DFT results

Formula, Symmetry, Case, Theory, Remark, Result, measured
HfGeZr2O8, No. 1, [100] axis strained uniaxially by -1.5%, HSE06@PBE, -, calculated VBM–CBM gap 5.9 eV, -
YAl2GaN4, No. 65, in the YScAl2N4 lattice, PBE, -, calculated VBM–CBM gap 1.4 eV, -
Co2Ni2SiGe, No. 6, [001] axis strained uniaxially by -0.75%, PBE, -, DOS near EF (about ±0.4 eV) 0.783 states/eV per atom; elastic strain energy 0.376 meV atom⁻¹; uniaxial normal stress (compression negative) -1.520 GPa, -
Cs2InBiBrCl5, No. 107, [001] axis strained uniaxially by -1.5%, PBE0@PBE, -, calculated VBM–CBM gap 2.4 eV, -
RbCaBr2I, No. 51, [001] axis strained uniaxially by +2.4%, PBE, -, length of lattice vector a 8.353 Å; b 5.694 Å; cell parameter along the c axis 8.697 Å; crystal density 3.309 g/cm³; mean nearest-neighbor separation 3.090 Å; minimum distance from Rb to its nearest neighbors 3.709 Å, -
Mo2SSe3, No. 31, -1.6% (001) biaxial strain, r²SCAN+D3(BJ), -, mean atomic volume 19 A^3/atom, -
GaAl2, No. 164, [0001] axis strained uniaxially by +1.5%, PBE, -, length of lattice vector a 2.887 Å; cell parameter along the c axis 7.189 Å; crystal density 3.959 g/cm³; mean nearest-neighbor separation 2.886 Å; minimum distance from Ga to its nearest neighbors 2.887 Å; longest Ga–neighbour distance in the first coordination sphere 2.936 Å, -
LaYAl2O6, No. 123, P = 1.5 GPa, r2SCAN, -, calculated min. direct gap 4.089 eV, -
Ga2Te2ClI, -, "two-dimensional crystal, isotropic in-plane strain of +3%", PW91, -, calculated VBM–CBM gap 1.6 eV, -
BN, No. 187, +1% (0001) biaxial strain, optB88-vdW, without LO-TO splitting, highest-frequency Γ mode without LO–TO splitting 1307 cm^-1, "unstrained BN (hexagonal, AA' stacking, P63/mmc): highest zone-centre phonon 1366 cm⁻¹ (Raman spectroscopy)"
Cd2SSe, No. 24, -2% (001) biaxial strain, LDA, -, CBM effective mass 0.06 mₑ, -
SnGeSeTe, No. 160, -, PET-OMat-S (machine-learned potential), -, mean atomic volume 28 A^3/atom, -
BaSrZrTiO6, No. 216, -2% (001) biaxial strain, MACE-MPA-0 (machine-learned potential), -, mean atomic volume 13 A^3/atom, -
Ge2SbGaTe5, No. 156, -1.6% (0001) biaxial strain, rev-vdW-DF2, -, out-of-plane strain ε⊥ for the (0001) orientation 1.741 %, -
LiMg2Mn3O8, R3m, -1.2% biaxial strain in the (0001) plane, PBEsol, -, mean atomic volume 10 A^3/atom, -
InCl, Cmcm, -, PBEsol, doubtful, static dielectric constant κ 51, -